- RbYS2 in R-3m: HSE06@PBE calculated bandgap energy 3.40 eV; vs measured: RbYS2 (R-3m): band gap = 4.04 eV (doped, band edge in photoluminescence excitation)